First-principles data

Calculations on W4Ta3ReSn4 in Amm2, orthorhombic (with the lattice vectors of W4ReMo3Sn4) with SG4 yield a calculated electronic band gap of 0.00 eV. With AK13, we obtain for GaAl4As2Sb3 in I-4m2, tetragonal ((001)-plane biaxial strain: -0.5%) a calculated electronic band gap of 1.69 eV. With DFT-r2SCAN, we obtain for NiAgCu12Ge2 in Imm2, orthorhombic ((001)-plane biaxial strain: -1.2%) a calculated electronic band gap of 0.00 eV. Calculations on Ti5Fe4Au in P4/mmm, tetragonal with DFT-HSE06 yield a calculated electronic band gap of 0.00 eV. Calculations on Ag2CdGeS3Te in Cm, monoclinic with DFT-HSE06 yield a calculated electronic band gap of 1.17 eV. Experimentally, CuGaO2 (Pna21) has a band gap of 1.47 eV (powder, diffuse reflectance absorption edge). Calculations on beta-CuGaO2 with CAM-B3LYP yield a calculated electronic band gap of 4.43 eV. With DFT-PBEsol, we obtain for Ru4O5 in Cmcm a calculated electronic band gap of 0.00 eV. With PBEsol+DMFT, we obtain for RuCoNi2 in Imm2, orthorhombic (uniaxial [001] strain of +0.75%) a calculated electronic band gap of 0.00 eV. With DFT (LDA), we obtain for AgMnF3 in Pm-3m, cubic a calculated electronic band gap of 0.00 eV. Calculations on InZrSc5Sn in Amm2, orthorhombic with DFT-PBEsol yield a calculated electronic band gap of 0.00 eV. In experiments on ZnSnO3 (R3c), the band gap is 3.4 eV. With DFT-HSE06, we obtain for LiNbO3-type ZnSnO3 in R3c a calculated electronic band gap of 3.15 eV. When TiRh (phase not stated) is measured, the band gap is 0 eV (a metal, no gap). With DFT-HSE06, we obtain for L10 TiRh a calculated electronic band gap of 0.00 eV. Calculations on Zn3S2Se in P-4m2, tetragonal with DFT-HSE06 yield a calculated electronic band gap of 2.87 eV. Calculations on C3H20N4S10 in Fmm2, orthorhombic with B1WC yield a calculated electronic band gap of 2.54 eV. Calculations on Ti2SnPtS8 in P2/m with HSE06+D3(BJ) yield a calculated electronic band gap of 0.55 eV. With DFT-HSE06, we obtain for VPd6In in P4/mmm, tetragonal (P = 10 GPa) a calculated electronic band gap of 0.00 eV. With DFT-PBEsol, we obtain for Zn4GaAlO7 in P63/mmc, hexagonal a calculated electronic band gap of 1.13 eV. Calculations on Y3RhAgPdGa3 in P-6 (+0.75% uniaxial strain along [11-20]) with WC yield a calculated electronic band gap of 0.00 eV. Calculations on CsCoC4O4 in I-4 with DD-PBE0 yield a calculated electronic band gap of 6.60 eV. Calculations on YTaGe in P4/nmm, tetragonal with r²SCAN+rVV10 yield a calculated electronic band gap of 0.00 eV. With HISS+SOC, we obtain for SbSeCl in Pm, monoclinic a calculated electronic band gap of 1.31 eV. With DFT-HSE06, we obtain for NbRu5NiAl5 in I-4m2, tetragonal a calculated electronic band gap of 0.00 eV. Calculations on Cd4Sn4S2Te5Se in P2/m, monoclinic (with the lattice vectors of Pb4Sn4S2Te5Se) with DFT-HSE06 yield a calculated electronic band gap of 0.00 eV. Experimentally, YNbO4 (C2/c) has an optical gap of 4.4 eV (at an unstated temperature, from Tauc plots of transmittance, on a single crystal). With DFT-HSE06, we obtain for fergusonite YNbO4 (-2.25% biaxial (010) strain at constant perpendicular cell length) a calculated electronic band gap of 5.25 eV. With DFT-HSE06, we obtain for Ni7PtSn8 in P-3m1, trigonal (uniaxial strain ∥ [1-100]: -2.25%, transverse dimensions constant) a calculated electronic band gap of 0.00 eV. Calculations on Al2Ga2S5Se in C2, monoclinic ((001)-plane biaxial strain: +0.75%) with Hartree-Fock yield a calculated electronic band gap of 8.20 eV. With DFT-HSE06, we obtain for Mg3ZnPb2S4Se2 in P1, triclinic a calculated electronic band gap of 2.49 eV. Calculations on LuZr4TiGe4 in P4/m, tetragonal with optB86b-vdW yield a calculated electronic band gap of 0.00 eV. Calculations on La2Cu2AlInGa4 in Pmm2, orthorhombic with DFT (LDA) yield a calculated electronic band gap of 0.00 eV. With GW (G0W0@HSE06), we obtain for TiRuAl2 in F-43m (+2.25% biaxial strain in the (111) plane, other dimensions held) a calculated electronic band gap of 0.41 eV. With DFT-PBEsol, we obtain for Fe7Co3PdNi3 in P4mm a calculated electronic band gap of 0.00 eV. With DFT-r2SCAN, we obtain for CdBe7S5Se3 in P3m1, trigonal a calculated electronic band gap of 2.31 eV.